First-principles data

According to LDA, LaLuN2 (P4/mmm, tetragonal) has a volume per atom of 15 A^3/atom. According to SevenNet-0 (machine-learned potential), ferroelectric LiTaO3 has a volume per atom of 11 A^3/atom. In experiments on it, the volume is 10.56 Å³/atom (diffraction). At the PBEsol level, YCo2Au2As2 (Pm, monoclinic) (remark: doubtful) shows a maximum local spin moment of 0.152 Bohr magnetons. At the LDA level, Nb on the Mo site (Nb_{Mo}) in MoSiC2 (P63mc, hexagonal) (25% Nb doping) shows an electronic density of states near the Fermi level (within about 0.4 eV) of 0.437 states/eV per atom. At the PBE+D3(BJ) level, Hf4TeSe6S (P3m1, trigonal) shows a bulk modulus B0 of 34 GPa. According to PBEsol, Zn5S4Se (100) (Imm2, orthorhombic) (7.7 Å thick layer) has a calculated minimum direct band gap of 2.346 eV. At the r²SCAN level, Fe2PtNi9 (0001) (P-3m1, trigonal) (18.6 Å thick layer) shows a calculated band gap of 0.0 eV. At the PW91 level, Na2LiGaAs2 (Cmce, orthorhombic) shows a calculated widest gap in the density of states around EF of 0.664 eV and a calculated electronic gap between occupied and empty levels of 0.664 eV. At the PBE0@PBE level, TeSe5 (P1, triclinic) (remark: doubtful: the k-points may have missed a band edge, or a crossing of bands) shows a calculated widest gap in the density of states around EF of 2.069 eV and a calculated electronic gap between occupied and empty levels of 2.069 eV. At the PBE+D3(BJ) level, PbSb2O6-type CaSb2O6 (11-20) (5.3 Å thick layer) (remark: doubtful: it includes the strain energy of another functional's geometry) shows a surface energy γ of 1.3 J/m². According to PBEsol, Ru on the Fe site (Ru_{Fe}) in B20 FeSi (1/16 substitution) has a calculated electronic gap between occupied and empty levels of 0.093 eV. At the PBE+D2 level, InTe (P63/mmc, hexagonal) (remark: doubtful: it includes the strain energy of another functional's geometry) shows a formation energy per atom of -0.1 eV per atom. Experimentally, InTe (I4/mcm) has a formation enthalpy of -17.2 kcal/mol, or -0.373 eV/atom (298 K). According to PBE, a freestanding sheet of ZrSnSe4 (P2/m, monoclinic) (3 layers thick) has an electronic density of states near the Fermi level (within about 0.2 eV) of 0.244 states/eV per atom. According to PBE, Ru2CoNi (Pmmm) has an electronic density of states near the Fermi level (within about 0.2 eV) of 1.221 states/eV per atom, an average vF of 3.637 10⁵ m/s, a degree of spin polarisation around EF of -6.23 % and a maximum local spin moment of 1.037 Bohr magnetons. At the r²SCAN level, PtNiGeSi (010) (Pmc21, orthorhombic) (6.0 Å thick layer) shows an electronic density of states at the Fermi level N(EF) of 0.494 states/eV per atom. At the PBE level, HfZrN2 (11-20) (P-6m2, hexagonal) (4.8 Å thick layer) shows a mean nearest-neighbor separation of 2.114 Å, a slab thickness between the outermost nuclei of 3.059 Å and a minimum nearest-neighbour distance of 2.055 Å. At the PBE+D3 level, In substituting for Cd in rock-salt CdS (Fm-3m) (1 in 16) (remark: doubtful: it includes the strain energy of another functional's geometry) shows an energy of substitution of -0.3 eV. According to PBEsol, TaMoGe2Si2 (Amm2, orthorhombic) has an electronic density of states near the Fermi level (within about 0.4 eV) of 0.306 states/eV per atom. According to PBEsol, Zn on the Al site (Zn_{Al}) in LaAlO3 (Imma, orthorhombic) (1/8 substitution) has a M_tot per cell of 1 Bohr magnetons and a maximum local spin moment of 0.117 Bohr magnetons. At the PET-OMat-S (machine-learned potential) level, a neutral P vacancy in Ga3P2As (I-4m2) (30-atom cell, from the pure elements) shows a ΔEf of 3.2 eV. At the PBEsol level, Cd3HgZnTe5 (010) (Cm, monoclinic) (9.1 Å thick layer) shows a surface energy γ of 0.2 J/m². According to TPSS, ZrFe6Ge6 (P6/mmm, hexagonal) has a total magnetic moment per atom of 0.8 μ_B/atom. At the r²SCAN level, a freestanding sheet of TiZrSnS6 (remark: doubtful: it includes the strain energy of another functional's geometry) shows a formation energy per atom of -1.2 eV per atom. At the optB88-vdW level, a freestanding sheet of HfSn4S10 (C2/m, monoclinic) (layer number N = 1) (remark: doubtful: the k-mesh, or the interpolation on it, may be too coarse) shows a me* of 0.74 mₑ.